We ran N12-SX on Al2 As3 B1(100) in I-4m2 (thickness t = 7.5 Å) and found that its computed lowest direct bandgap is 1.557 eV.
When Ag1 Bi1 Sn1 in R-3m is calculated with HSE (remark: doubtful: it includes the strain energy of another functional's geometry), the formation energy per atom is 0.05 eV/atom.
When As4 Si2 Sr3(001) in C2/c (thickness t = 12.4 Å) is calculated with mBEEF, the valence band maximum below the vacuum level is 4.43 eV.
When Ruddlesden-Popper Sr2TiO4 is calculated with GGA-PBEsol, the V/N is 13.4 A^3/atom. Experimentally, it has a volume of 13.58 Å³/atom (diffraction).
When Cu6 Ni1 Zn1 in P4/mmm is calculated with DFT-LDA, the mean density of states in a window of roughly ±0.4 eV centred on EF is 0.357 states/eV per atom.
We ran r²SCAN on the neutral Hf self-interstitial in C3 Hf2 Ta2 in R3m (supercell of 28 atoms) and found that its largest host-atom relaxation distance is 0.280 angstrom.
When Ga2 Hf1 Nb2 in P4/mbm is calculated with GGA-PBEsol, the K0 is 164 GPa.
We ran DFT-LDA on a Ta atom occupying a vanadium lattice site in Mo7 V1 in P4/mmm (1 out of 4) and found that its mean density of states in a window of roughly ±0.4 eV centred on EF is 0.580 states/eV per atom.
We ran SevenNet-0 (machine-learned potential) on Mg2 O8 P2 Sr1 in P-3 and found that its K0 is 73 GPa.
When Ir3 V1(0001) in P63/mmc (thickness t = 4.3 Å) is calculated with r²SCAN, the ⟨dNN⟩ is 2.486 angstrom, the vertical distance between the film's topmost and bottommost nuclei is 2.045 angstrom and the closest atom–atom distance is 2.486 angstrom.
We ran GGA-PBEsol on Pt8 Sb1 in C2/m and found that its mean density of states in a window of roughly ±0.4 eV centred on EF is 0.954 states/eV per atom.
When As2 In3 P1(100) in I-4m2 (thickness t = 6.4 Å) is calculated with r²SCAN, the ⟨dNN⟩ is 2.592 angstrom, the vertical distance between the film's topmost and bottommost nuclei is 4.821 angstrom and the closest atom–atom distance is 2.538 angstrom.